Simulation summary

GaInN2 in P-4m2, #115, +1.2% [001] uniaxial strain / PBEsol / elastic stiffness c33: 226.2 GPa / elastic stiffness c44: 103.8 GPa / E_strained − E_unstrained: 0.648 meV/atom / Voigt-Reuss-Hill Poisson ratio ν_VRH: 0.298 / longitudinal sound velocity v_l (polycrystalline): 6.200 km/s / speed of sound (shear waves, polycrystal): 3.327 km/s
Ti4CN2 in I4/mmm, #139 / PBEsol / elastic stiffness c33: 435.8 GPa / elastic stiffness c44: 136.9 GPa / Voigt-Reuss-Hill Poisson ratio ν_VRH: 0.261 / longitudinal sound velocity v_l (polycrystalline): 9.092 km/s / speed of sound (shear waves, polycrystal): 5.174 km/s / Debye characteristic temperature from elastic data: 775.4 K
NbVTa2C2 in P3m1, #156 / r2SCAN / elastic stiffness c33: 474.3 GPa / elastic stiffness c44: 104.6 GPa / Voigt-Reuss-Hill Poisson ratio ν_VRH: 0.278 / longitudinal sound velocity v_l (polycrystalline): 6.162 km/s / speed of sound (shear waves, polycrystal): 3.417 km/s / Debye characteristic temperature from elastic data: 479.8 K
Re2W3 in R-3m, #166 / r2SCAN / elastic stiffness c33: 600.1 GPa / elastic stiffness c44: 164.2 GPa / direction-averaged Drude plasma frequency: 7.877 eV / in-plane Drude plasma frequency: 8.030 eV / intraband plasma frequency ω_p (E ∥ c): 7.562 eV / ρ × λ (directional average): 6.319 10⁻¹⁶ Ω m²
Co6WTa in P-6m2, #187 / r2SCAN / elastic stiffness c33: 551.4 GPa / elastic stiffness c44: 130.6 GPa / Voigt-Reuss-Hill Poisson ratio ν_VRH: 0.282 / longitudinal sound velocity v_l (polycrystalline): 6.127 km/s / speed of sound (shear waves, polycrystal): 3.375 km/s / Debye characteristic temperature from elastic data: 497.4 K
AuSc in R-3m, #166 / PBEsol / elastic stiffness c33: 192.3 GPa / elastic stiffness c44: 36.86 GPa / highest zone-center phonon frequency of the computed cell: 205.9 1/cm / Voigt-Reuss-Hill Poisson ratio ν_VRH: 0.340 / longitudinal sound velocity v_l (polycrystalline): 4.038 km/s / speed of sound (shear waves, polycrystal): 1.988 km/s
carbon dioxide in I-42d, #122 / PBEsol / elastic stiffness c33: 307.1 GPa / elastic stiffness c44: 169.0 GPa / Voigt-Reuss-Hill Poisson ratio ν_VRH: 0.166 / longitudinal sound velocity v_l (polycrystalline): 9.957 km/s / speed of sound (shear waves, polycrystal): 6.303 km/s / Debye characteristic temperature from elastic data: 1049 K; vs measured: CO2 (Pa-3): Poisson's ratio 0.26 (80 K), longitudinal speed of sound 2.9 km/s (80 K, sound velocity measurement by Yamashita and Kato), transverse speed of sound 1.65 km/s (80 K, sound velocity measurement by Yamashita and Kato); CO2 (solid, Pa-3): Debye temperature 140 K (calorimetric, from low-temperature heat capacity)
AlBNAs in R3m, #160 / PBEsol / elastic stiffness c33: 348.5 GPa / elastic stiffness c44: 70.40 GPa / Voigt-Reuss-Hill Poisson ratio ν_VRH: 0.226 / longitudinal sound velocity v_l (polycrystalline): 8.253 km/s / speed of sound (shear waves, polycrystal): 4.910 km/s / Debye characteristic temperature from elastic data: 699.3 K